Simulation summary

compound & space group & system & measured & functional & remark & volume [Å³ per atom] \\
\hline
NiCo$_2$Si$_6$ & I4/mmm & +2% biaxial strain parallel to (100) & - & PET-OMat-S (machine-learned potential) & - & 13.2 \\
dicalcium germanide & P6$_3$/mmc & - & Ca2Ge (P63mc): volume 31.39 Å³/atom (diffraction) & MACE-MPA-0 (machine-learned potential) & - & 26.9 \\
Rh$_2$LaGe$_2$ & I4/mmm & - & - & GGA-PBE & - & 19.2 \\
ordered W$_{0.25}$Mo$_{0.75}$S$_2$ & Cmcm & - & - & PET-OMat-S+D3(BJ) (machine-learned potential) & - & 17.5 \\
titanium(IV) oxide-II & Pbcn & - & TiO2 (P42/mnm): volume 10.40 Å³/atom (diffraction) & GGA-PBEsol & - & 10.2 \\
NbW$_3$S$_4$Te$_4$ & P3m1 & +1.2% biaxial strain parallel to (0001) & - & PBE+D3(BJ) & - & 21.2 \\
Cr2AlB2 & Cmmm & +1% biaxial strain in the (100) plane & - & r²SCAN & - & 9.5 \\
HfZrBa$_2$O$_6$ & P4/mmm & - & - & GGA-PBEsol & - & 14.4 \\
In$_2$Ba$_3$O$_5$F$_2$ & I4/mmm & - & - & r²SCAN & - & 16.7 \\
hexagonal lanthanum(III) oxide & - & +3% biaxial strain parallel to (0001) & unstrained La2O3 (Ia-3): volume 18.62 Å³/atom (diffraction) & PET-OMAD-S (machine-learned potential) & doubtful: it relaxed to a cell whose proportions differ from the given one's by over 8% & 16.4 \\
Pb$_2$CGe & P3m1 & - & - & PET-MAD-S 1.6 (machine-learned potential) & - & 25.3 \\
palladium dibromide & R$\bar{3}$m & - & PdBr2 (C2/c): volume 27.39 Å³/atom (diffraction) & DFT-LDA & - & 22.0 \\
Os$_2$ReYSi$_2$ & Cmmm & P = 4.5 GPa & - & GGA-PBE & - & 16.2 \\
AgAlPt3O8 & R3m & -2% biaxial strain in the (0001) plane & - & MACE-MPA-0+D3(BJ) (machine-learned potential) & - & 11.6 \\
ScMgSe$_2$I & I$\bar{4}$m2 & P = 6 GPa & - & DFT-LDA & - & 25.2 \\
Nb$_2$CN & Pmm2 & -2% biaxial strain parallel to (100) & - & r²SCAN & - & 10.8 \\
NiAs-type iron monotelluride & - & uniaxial strain ∥ [0001]: -0.5% & unstrained FeTe (P63/mmc): volume 17.67 Å³/atom (diffraction) & DFT-LDA & doubtful & 17.7 \\
NbTa$_5$C$_6$ & C2/m & uniaxial strain ∥ [100]: +1.6% & - & GGA-PBEsol & - & 11.0 \\
AlSc$_2$GaB$_2$N$_6$ & Cm & - & - & PET-MAD-S 1.6 (machine-learned potential) & - & 10.3 \\
Ti$_3$NbSi$_4$ & Pmmm & -0.75% biaxial strain parallel to (100) & - & DFT-LDA & - & 14.1 \\
norsethite MgBaC$_2$O$_6$ & R$\bar{3}$m & +1.5% biaxial strain parallel to (10$\bar{1}$0) & unstrained MgBaC2O6 (R-3m): volume 12.21 Å³/atom (diffraction) & PET-OMAD-S (machine-learned potential) & - & 12.3 \\
Ta2Nb3As5 & C2/m & at 6 GPa & - & PET-MAD-S 1.6 (machine-learned potential) & - & 18.0 \\
In$_2$Cu & Amm2 & P = 1.5 GPa & - & GGA-PBEsol & - & 20.8 \\
ZrMo3N4 & Cmmm & - & - & PET-OMat-S (machine-learned potential) & - & 10.6 \\
Cr2NF & R-3m & - & - & MACE-MPA-0 (machine-learned potential) & - & 14.7 \\
aluminium antimonide & Cm & initial symmetry: Cm (No. 8) & AlSb (F-43m): volume 28.86 Å³/atom (diffraction) & PET-MAD-S 1.6 (machine-learned potential) & - & 23.4 \\
ordered In$_{0.5}$Al$_{0.5}$Sb & R3m & - & - & r²SCAN & - & 32.3 \\
hexagonal GST225 & P$\bar{3}$m1 & uniaxial strain ∥ [11$\bar{2}$0]: +1% & - & rev-vdW-DF2 & - & 30.3 \\
TlCo$_3$N & Pm$\bar{3}$m & ferromagnetic order & - & vdW-DF & - & 12.4 \\
Sn$_3$HfO$_8$ & P$\bar{4}$2m & P = 4 GPa & - & r²SCAN & - & 11.1 \\
NaCl-type tin antimonide & - & uniaxial strain ∥ [111]: +2% & unstrained SnSb (Fm-3m): volume 28.79 Å³/atom (diffraction) & GGA-PBE & - & 29.6 \\
D019 Rh$_3$Mo & P6$_3$/mmc & - & volume 14.02 Å³/atom (diffraction) & PET-OMat-S (machine-learned potential) & - & 14.3 \\